LDA predicts that C54-TiSi2 has a V/N of 13.5 Å³/atom. In experiments on TiSi2 (Fddd), the volume is 14.14 Å³/atom (diffraction).

PBE gives the (100) surface of Ni2CuSn [Ama2] (4.2 Å film) (remark: doubtful) an electronic density of states near the Fermi level (within about 0.2 eV) of 0.636 states/eV per atom.